According to DFT-HSE06, SnGeSi4 (space group Imm2, #44) (at 2 GPa) has a calculated direct gap Eg,dir of 0.858 eV.

At the HSE06+D3(BJ) level, PtSSe (space group R-3m) (+3.6% shear strain between [1-100] and [0001]) shows a calculated direct gap Eg,dir of 1.252 eV, a ΔE vs. the undeformed cell of 1.200 meV atom⁻¹ and a σ_shear of 0.463 GPa.

Measurements on ZnTe (F-43m) find a band gap of 2.26 eV (bulk). At the r2SCAN+D3(BJ) level, ZnTe (space group P42/mnm, #136) shows a calculated direct gap Eg,dir of 1.992 eV.

According to DFT-HSE06, Si2Ge3 (space group C2/m) has a calculated direct gap Eg,dir of 1.441 eV.

According to DSH, CdCN2 (space group R-3m, #166) has a calculated direct gap Eg,dir of 4.546 eV.

At the HSEsol+SOC level, In2SnF4 (space group I4/mmm, #139) shows a calculated direct gap Eg,dir of 2.752 eV.

At the rVV10 level, Mo3WSSe7 (space group Pm, #6) shows a calculated direct gap Eg,dir of 1.031 eV.

As measured, unstrained ZnO (P63mc) has a band gap of 3.37 eV (powder, 10 K, photoluminescence). According to DD-r2SCANH, wurtzite ZnO (space group P63mc) (-2.25% biaxial strain in the (10-10) plane, other dimensions held) has a calculated direct gap Eg,dir of 3.477 eV.

According to SCAN, B2CTe (space group I-42d) has a calculated direct gap Eg,dir of 0.516 eV.

According to HISS+SOC, SrLaAgSSe2 (space group Cmcm) has a calculated direct gap Eg,dir of 3.024 eV.

At the DFT-HSE06 level, Li10N3Br (space group P-6m2) (-1% biaxial strain in the (0001) plane) shows a calculated direct gap Eg,dir of 2.828 eV, a ΔE vs. the undeformed cell of 1.376 meV atom⁻¹ and an average in-plane normal stress (+ tensile, − compressive) of -1.347 GPa.

According to DD-r2SCANH+SOC, CdZnSi2P4 (space group I-4) has a calculated direct gap Eg,dir of 2.205 eV.

At the DFT-HSE06 level, Ge4SSeTe2 (space group R3m, #160) (at 3 GPa) shows a calculated direct gap Eg,dir of 0.722 eV.

Experiment gives AlP (F-43m) a smallest direct gap of 3.56 eV (300 K). At the HISS level, zinc-blende AlP shows a calculated direct gap Eg,dir of 4.728 eV.

At the TASK level, Cu4Zn2Sn2Se7S (space group P1) shows a calculated direct gap Eg,dir of 0.353 eV.

According to LAK, Ba2AgAuO4 (space group C2/m, #12) (+3.38% shear strain between [100] and [001]) has a calculated direct gap Eg,dir of 1.441 eV.

At the HSEsol level, HfPb2GeO8 (space group Cmm2, #35) shows a calculated direct gap Eg,dir of 1.691 eV.

Experimentally, AgCuIn2Se4 (alloy, I-42d) has a band gap of 1.09 eV (film, 300 K, optical transmission). According to PBE0-1/3, AgCuIn2Se4 (space group I-4, #82) (at 4 GPa) has a calculated direct gap Eg,dir of 2.247 eV.

At the DFT (LDA) level, BaAu2P4 (space group Fddd) (+1% biaxial strain in the (010) plane) (remark: doubtful: the gap is so narrow that the bands may be crossed or inverted) shows a calculated direct gap Eg,dir of 0.513 eV.

Experimentally, unstrained MgSe (zinc blende, F-43m) has a band gap of 4.05 eV (300 K). According to DFT-HSE06, zinc-blende MgSe (space group F-43m) (-1.2% biaxial strain in the (111) plane) has a calculated direct gap Eg,dir of 3.644 eV.

According to DFT-HSE06, In3AlP3As (space group Amm2, #38) (+1.2% biaxial strain in the (010) plane) has a calculated direct gap Eg,dir of 1.380 eV.

At the DFT-r2SCAN level, GeSiO4 (space group Cmmm) (-3% biaxial strain in the (001) plane) shows a calculated direct gap Eg,dir of 4.451 eV.

In the lab, BaCu2S2 (α, Pnma) shows a band gap of 2.3 eV. According to DFT-HSE06, BaCu2S2 (space group P-3m1, #164) has a calculated direct gap Eg,dir of 2.102 eV.

According to revTPSS, Fr2CuAgO4 (space group Amm2, #38) (+1% uniaxial strain along [100]) has a calculated direct gap Eg,dir of 1.435 eV.

According to WC, K4InI3Br2 (space group C2/m) (+1% uniaxial strain along [010]) has a calculated direct gap Eg,dir of 2.737 eV.

At the DFT-HSE06 level, BiCuSeO (space group P4/nmm, #129) (-1.5% biaxial strain in the (001) plane) shows a calculated direct gap Eg,dir of 1.643 eV.

According to DFT-PBEsol, Sb2SiO5 (space group Cmc21, #36) has a calculated direct gap Eg,dir of 2.713 eV.

According to DSH, Zn3S2Se (space group R3m) (+4.5% biaxial strain in the (0001) plane, other dimensions held) has a calculated direct gap Eg,dir of 2.962 eV.

At the DFT-PBEsol level, Rb5AuI4 (space group I4/mmm, #139) (+1.5% biaxial strain in the (001) plane) shows a calculated direct gap Eg,dir of 3.023 eV.

According to DFT-HSE06, Pt3CdO6 (space group Cmmm) (on the lattice of Pt3ZnO6) has a calculated direct gap Eg,dir of 1.347 eV.

According to MGGAC, PbZn5S4Te2 (space group Cm, #8) has a calculated direct gap Eg,dir of 2.152 eV.

In experiments on unstrained WS2 (3R, R3m), the smallest direct gap is 2.06 eV (77 K, A exciton transition energy, exciton binding not added). At the GFN1-xTB (tight binding) level, 3R-WS2 (space group R3m) (+1% uniaxial strain along [11-20], other dimensions held) (remark: doubtful: it relaxed to a cell whose proportions differ from the given one's by over 8%) shows a calculated direct gap Eg,dir of 2.075 eV.